DFT results

PbCd2Se3 (Imm2), on the lattice of PbCd2S3 by r2SCAN meta-GGA (remark: without LO-TO splitting) -> highest zone-center phonon frequency 221 cm-1
cinnabar-type CdTe, -0.5% [1-100] uniaxial strain by Stillinger-Weber (force field) (remark: without LO-TO splitting) -> highest zone-center phonon frequency 143 cm-1; vs experimental value: unstrained CdTe (F-43m): highest zone-centre phonon = 141 cm⁻¹ (Raman scattering)
MgCd4Te5 (I-4m2) by AM05 (remark: without LO-TO splitting) -> highest zone-center phonon frequency 274 cm-1
Au<sub>3</sub>BiSe<sub>4</sub> (C2/m) by r2SCAN meta-GGA (remark: without LO-TO splitting) -> highest zone-center phonon frequency 210 cm-1